Computed values

SnCd$_{12}$Si$_{11}$P$_{18}$As$_{6}$ (P1) by HSE06 => theoretical widest band gap in the vicinity of the Fermi level 1.931 eV, theoretical energy gap between occupied and unoccupied states 1.931 eV
Al$_{3}$GaAs$_{4}$ (Cm), substitutional germanium impurity at the gallium site (site 1 of 2), 1 in 4 by r2SCAN0 (remark: doubtful) => theoretical widest band gap in the vicinity of the Fermi level 1.276 eV, total spin magnetic moment of the cell 0.000 μB, highest spin moment of any atom 0.000 μB; vs observed: undoped Ga0.25Al0.75As (alloy, F-43m): band gap 2.0 eV (300 K, indirect, Schottky barrier photoresponse)
Ga8PAs7 (P2), In substituting for Ga (site 3 of 4), 1 in 16 by HSE06 => theoretical widest band gap in the vicinity of the Fermi level 1.433 eV, theoretical energy gap between occupied and unoccupied states 1.433 eV
PZT 50/50 (R3m), substitutional tantalum impurity at the titanium site, 1 in 4 by HSE06 => theoretical widest band gap in the vicinity of the Fermi level 3.787 eV, theoretical energy gap between occupied and unoccupied states 0.000 eV
GaInO$_{3}$ II, substitutional aluminum impurity at the indium site, 1 in 8 by HSE06 => theoretical widest band gap in the vicinity of the Fermi level 3.329 eV, theoretical energy gap between occupied and unoccupied states 3.329 eV; vs observed: undoped GaInO3 (β-Ga2O3 type, C2/m): band gap 3.3 eV (approximate)
ZrBi$_{2}$CaO$_{6}$ (R3), neutral oxygen vacancy (2-fold site), 30-atom cell by DD-r2SCANH+SOC => theoretical widest band gap in the vicinity of the Fermi level 2.648 eV, theoretical energy gap between occupied and unoccupied states 2.648 eV
Co$_{3}$MnMgO$_{8}$ (C2) by PBEsol0 (remark: doubtful) => theoretical widest band gap in the vicinity of the Fermi level 2.873 eV
MgO2 (Pa-3), P substituting for Mg, 1 in 8 by PBEsol (remark: doubtful) => theoretical widest band gap in the vicinity of the Fermi level 0.678 eV; vs observed: MgO2 (Pa-3): optical gap 4.41 eV (nanostructure, UV-Vis absorption)